First-principles data

Formula & Space group & Case & lab value & Functional & Remark & Result \\
\hline
Ge3Si3N8 & P-6 & +3% biaxial strain in the (0001) plane & - & DFT-PBEsol & - & ⟨σ$_∥$⟩ (tension positive) 13.19 GPa \\
ordered PbS$_{0.75}$Se$_{0.25}$ & Cmmm, orthorhombic & +3% isotropic strain within the (001) plane & - & DFT-PBE & - & energy relative to the unstrained structure 14.09 meV atom⁻¹; ⟨σ$_∥$⟩ (tension positive) 2.591 GPa \\
MgBrI & P3m1 & +0.8% uniaxial strain along [11-20] & - & DFT (LDA) & - & energy relative to the unstrained structure 0.245 meV atom⁻¹; uniaxial tensile stress (negative in compression) 0.396 GPa \\
YIn$_2$N$_3$ & P$\bar{3}$m1, trigonal & - & - & DFT (LDA) & - & theoretical bandgap energy 0.7 eV \\
ordered Ge$_{0.2}$Si$_{0.8}$C & R3m, rhombohedral & pressure: 0.5 GPa & - & GFN1-xTB (tight binding) & - & electronic density of states near the Fermi level (within about 0.2 eV) 0.193 states/eV per atom \\
Ge & P4$_3$2$_1$2, tetragonal & +0.75% uniaxial deformation along [110] & unstrained Ge (P43212): volume = 20.45 Å³/atom (diffraction) & GFN1-xTB (tight binding) & - & volume 22 Å³ per atom \\
VW2PtS8 & P3m1 & at 1 GPa & - & PBE+D3(BJ) & - & net magnetic moment μ 0.0 μB/atom \\
PtB & P63/mmc & - & - & LAK & - & electronic density of states near the Fermi level (within about 0.2 eV) 0.404 states/eV per atom; mean Fermi velocity ⟨v$_F$⟩ 6.389 10⁵ m/s \\
WSO6 & P4mm & - & - & DFT-PBE & - & ΔH$_f$ -1.3 eV atom⁻¹ \\
Sr2AgTlO4 & P4/mmm & - & - & DFT-PBE & - & volume 20 Å³ per atom \\
CaPbTi$_2$O$_6$ & P4mm, tetragonal & -1.2% uniaxial deformation along [110] & - & DFT-PBEsol & - & direction-averaged hole mass m$_h$ (harmonic mean) 0.752 m_0; energy relative to the unstrained structure 1.071 meV atom⁻¹; uniaxial tensile stress (negative in compression) -2.394 GPa \\
ScYLu$_2$O$_6$ & R32, rhombohedral & pressure: 6 GPa & - & DFT-PBEsol & - & a 5.640 angstrom; unit cell dimension c 13.83 angstrom; calculated density 7.582 g/cm³; avg. NN distance r$_{NN}$ 2.062 angstrom; shortest bond length from Lu to its first coordination sphere 2.119 angstrom; distance from Lu to its farthest first-shell neighbor 2.161 angstrom \\
Li$_5$TaO$_5$ & C2/m, monoclinic & - & - & DFT-PBE & - & a 9.820 angstrom; b-axis length 4.019 angstrom; unit cell dimension c 5.845 angstrom; calculated density 4.493 g/cm³; avg. NN distance r$_{NN}$ 1.975 angstrom; conventional unit-cell parameter β 108.7 degrees \\
MnNiAg$_2$ & P4/mmm, tetragonal & - & - & DFT-PBEsol & - & electronic density of states near the Fermi level (within about 0.2 eV) 0.552 states/eV per atom; mean Fermi velocity ⟨v$_F$⟩ 3.912 10⁵ m/s; spin polarisation of the electronic states near the Fermi level -35.94 %; maximum atom-resolved spin moment 3.744 μB \\
Ge2Bi2Te5 & Cm & - & - & PET-OMat-S (machine-learned potential) & - & volume 34 Å³ per atom \\
Si$_2$C$_3$ & I$\bar{4}$m2, tetragonal & uniaxial ε_[001] = +2.4%, ε$_⊥$ = 0 & - & DFT-PBEsol & - & direction-averaged hole mass m$_h$ (harmonic mean) 0.535 m_0; energy relative to the unstrained structure 7.910 meV atom⁻¹; uniaxial tensile stress (negative in compression) 11.57 GPa \\
NaCl-type TmSb & - & - & volume = 28.14 Å³/atom (diffraction) & r2SCAN+rVV10 & - & volume 29 Å³ per atom \\
ScCu$_2$ & I4/mmm, tetragonal & - & - & r2SCAN+rVV10 & - & electronic density of states near the Fermi level (within about 0.2 eV) 0.352 states/eV per atom; mean Fermi velocity ⟨v$_F$⟩ 5.363 10⁵ m/s \\
TaSbO$_5$ & I4mm, tetragonal & - & - & WC & - & theoretical minimum direct band gap 1.658 eV \\
KZnLaH$_6$ & P3m1, trigonal & - & - & PBE+U & - & CBM effective mass 0.56 m_0 \\
ScIn2AlN4 & Cmmm & - & - & vdW-DF-cx & - & volume 12 Å³ per atom \\
TaTi7Si8 & Pmmm & - & - & DFT-PBEsol & - & electronic density of states near the Fermi level (within about 0.4 eV) 0.607 states/eV per atom \\
Ta3VSe10 & Cm & -1% biaxial strain in the (001) plane & - & MACE-MPA-0 (machine-learned potential) & doubtful: it relaxed to a cell whose proportions differ from the given one's by over 8% & volume 30 Å³ per atom \\
HfVO$_4$ & I$\bar{4}$m2, tetragonal & in the TiVO$_4$ lattice & - & DFT-PBEsol & - & electronic density of states near the Fermi level (within about 0.2 eV) 0.452 states/eV per atom; spin polarisation of the electronic states near the Fermi level 86.30 %; maximum atom-resolved spin moment 0.833 μB \\